DFT results

Ag (space group R-3m), (11-20) surface, 4.3 Å film; DFT-PBEsol; WF 4.4 eV [expt.: Ag (fcc, Fm-3m): work function 4.26 eV]
MoSe2, Nb substituting for Mo in a sheet, 8.33% Nb; SCAN (remark: doubtful: the k-mesh, or the interpolation on it, may be too coarse); WF 5.6 eV
AgCuAl3 (space group P3m1), (11-20) surface, 8.4 Å film; DFT (LDA); WF 4.6 eV
C54 titanium disilicide, (001) face, 8.6-Å-thick slab; DFT-PBEsol; WF 3.5 eV [expt.: TiSi2 (Fddd): work function 3.95 eV]
hafnium tin selenide HfSnSe₄ (space group C2/m, No. 12), 2D slab, 1-layer slab; PBE+D3(BJ); WF 5.8 eV
Fe (iron) (space group Fm3̄m, No. 225), (111) face, 17.7-Å-thick slab; DFT-PBE (remark: doubtful); WF 5.2 eV [expt.: Fe (Im-3m): work function 4.3 eV (single crystal, (111) face)]
TaSSe (space group P6₃mc, No. 186), 2D slab, 4-layer; optB86b-vdW (remark: doubtful); WF 5.7 eV
C40 tantalum disilicide, (0001) face, 6.6-Å-thick slab; DFT-PBE; WF 4.2 eV [expt.: TaSi2 (P6222): work function 4.71 eV (298 K)]
LuIn₃ intermetallic (space group Pm3̄m, No. 221), (111) face, 7.7-Å-thick slab; DFT (LDA); WF 4.2 eV
PtSn₄ intermetallic (space group Ccce, No. 68), (001) face, 12.8-Å-thick slab; r²SCAN+SOC; WF 4.4 eV [expt.: PtSn4 (orthorhombic PtSn4, Ccce): work function 4.7 eV (film, (010) face, photoemission secondary electron cut-off)]
gold copper antimonide AuCuSb (space group Pmm2, No. 25), (010) face, 14.7-Å-thick slab; DFT-PBEsol; WF 4.8 eV
B₄N₂AsP (space group R3m, No. 160), (112̄0) face, 4.5-Å-thick slab; BLYP (remark: doubtful); WF 4.9 eV